Calculated properties

La2MgNiO5 [P21/m]
functional: r2SCAN+U
formation energy from the elements: -3.0 eV atom⁻¹

CoAl₂TiO₆ [R-3m]
functional: r2SCAN+U
formation energy from the elements: -2.8 eV atom⁻¹

Ti₂Te₃ [R-3c]
functional: r2SCAN+rVV10
formation energy from the elements: -0.8 eV atom⁻¹

NiMo₂N₃ [P-31m]
functional: DFT-r2SCAN
formation energy from the elements: -0.4 eV atom⁻¹

LiBe4P3 [I4mm]
functional: DFT-r2SCAN
formation energy from the elements: -0.4 eV atom⁻¹

CaLaCo₂Ni₆B₂ [Cmmm]
functional: DFT-r2SCAN
formation energy from the elements: -0.3 eV atom⁻¹

SbF3 [R3m]
functional: r2SCAN+rVV10
formation energy from the elements: -2.5 eV atom⁻¹
experimental value: SbF3 (orthorhombic, Ama2): formation enthalpy = -915.5 kJ/mol (298 K)

AuRuO₂ [C2/m]
functional: DFT-r2SCAN
formation energy from the elements: -0.8 eV atom⁻¹

Cr₂SnBi₄ [P4/mbm]
functional: r2SCAN+rVV10
formation energy from the elements: 0.1 eV atom⁻¹

TiWS₄ [P3m1], spin polarisation off
functional: r2SCAN+rVV10
formation energy from the elements: -1.2 eV atom⁻¹

Y2MoN4 [Fd-3m]
functional: DFT-r2SCAN
formation energy from the elements: -1.2 eV atom⁻¹

defect chalcopyrite cadmium aluminum sulfide
functional: r2SCANh
formation energy from the elements: -1.2 eV atom⁻¹

AgMo₂AsS₃ [Pm]
functional: r2SCAN+rVV10
formation energy from the elements: -0.6 eV atom⁻¹

Ba₃Sn₃Bi₄ [Cm]
functional: DFT-r2SCAN
formation energy from the elements: -0.6 eV atom⁻¹

ScFeSi [Pnma]
functional: DFT-r2SCAN
formation energy from the elements: -0.6 eV atom⁻¹

Re₃B [R-3c]
functional: DFT-r2SCAN
formation energy from the elements: 0.0 eV atom⁻¹

Y₂ZrGeSe₆ [P2/c]
functional: r2SCAN+rVV10
formation energy from the elements: -1.6 eV atom⁻¹

PrZrCl₇ [P-1]
functional: r2SCAN+rVV10
formation energy from the elements: -2.4 eV atom⁻¹

NiSc₂O₅ [P-1]
functional: r2SCAN+U
formation energy from the elements: -2.7 eV atom⁻¹

rhombohedral AsI3 [R-3]
functional: DFT-r2SCAN
formation energy from the elements: -0.2 eV atom⁻¹
experimental value: formation enthalpy = -58.2 kJ/mol (298.15 K, evaluated thermochemical table)

Ba₂Sc₂Te₅ [Cmcm]
functional: DFT-r2SCAN
formation energy from the elements: -1.7 eV atom⁻¹

YMn₂CmO₃Te₂ [C222]
functional: r2SCANh
formation energy from the elements: -2.3 eV atom⁻¹

TiCO₃ [C2/m]
functional: r2SCAN+U+rVV10
formation energy from the elements: -2.3 eV atom⁻¹

ordered In₀.₅Al₁.₅O₃ [R3]
functional: DFT-r2SCAN
formation energy from the elements: -2.9 eV atom⁻¹

ZrV2S5 [P4/mmm]
functional: r2SCAN+rVV10
formation energy from the elements: -1.2 eV atom⁻¹

LaY₂GaO₆ [Pmmm]
functional: DFT-r2SCAN
formation energy from the elements: -3.2 eV atom⁻¹

Fe₄W₂O₉ [C2]
functional: r2SCAN+U
formation energy from the elements: -1.7 eV atom⁻¹

Mn₂MoO₆ [Pbcn]
functional: DFT-r2SCAN
formation energy from the elements: -2.1 eV atom⁻¹

CsFeO2 [Pbcm]
functional: r2SCAN+U
formation energy from the elements: -1.8 eV atom⁻¹

GaTiO₃ [C2]
functional: r2SCAN+U
formation energy from the elements: -2.6 eV atom⁻¹

Sc2Si [P-62m]
functional: DFT-r2SCAN
formation energy from the elements: -0.7 eV atom⁻¹

MgCr2S4 [C2/m]
functional: r2SCAN+rVV10
formation energy from the elements: -1.2 eV atom⁻¹